First-principles data

r2SCAN gives the calcium magnesium copper phosphide CaMgCu2P2 in No. 164 a V/N of 16.7 Å³ per atom.
vdW-DF-cx predicts that GaSO3H in P-1 has a V/N of 12.4 Å³ per atom.
r2SCAN+SOC predicts that the francium niobium bromide Fr2NbBr6 in No. 225 has a V/N of 36.9 Å³ per atom.
LDA gives ordered In0.2Ga0.8Sb in No. 44 a V/N of 28.7 Å³ per atom.
PBEsol predicts that the indium bismuth selenide InBiSe2 in No. 160 has a V/N of 28.1 Å³ per atom.
rev-vdW-DF2 gives Pt2Se3S in P-3m1 a V/N of 20.1 Å³ per atom.
PBEsol gives Cs2PoI6 in No. 225 a V/N of 44.7 Å³ per atom. When Cs2PoI6 (Fm-3m) is measured, the volume is 45.52 Å³/atom (diffraction).
MACE-MPA-0 (machine-learned potential) gives the Pd-Sn compound Pd4Sn in No. 43 a V/N of 16.5 Å³ per atom.